First-principles data

crystal, space group, functional, result, measured
NiMn₂Cr₂Se₆, "P-31c, trigonal", r2SCAN, ρ_calc 5.74 g/cm³; energy relative to competing phases 36 meV/atom; E_coh 3.79 eV/atom, -
FeTiN₂, "I4₁/amd, tetragonal", r2SCAN, G 148 GPa; elastic modulus (E) 371 GPa, -
CaLaNi₈C₂, "P6/mmm, hexagonal", r2SCAN, magnetic moment 0.0 μB/atom, -
CoNiB₂, "I4₁md, tetragonal", PBE, E_f -0.3 eV/atom, -
La₂Cu₂O₅, "P4/mmm, tetragonal", r2SCAN, cell volume per atom 13 Å³ per atom, "La2Cu2O5 (Pbam): volume 12.52 Å³/atom (296 K, diffraction)"
Au₃IrI₆, "R-3, rhombohedral", r2SCAN+rVV10, cell volume per atom 32 Å³ per atom, -
Cu₃PS₄, "I-42m, tetragonal", r2SCAN, ρ_calc 4.23 g/cm³; E_coh 3.73 eV/atom, -
ScTaMoO₇, "P31c, trigonal", r2SCAN, E_f -2.8 eV/atom, -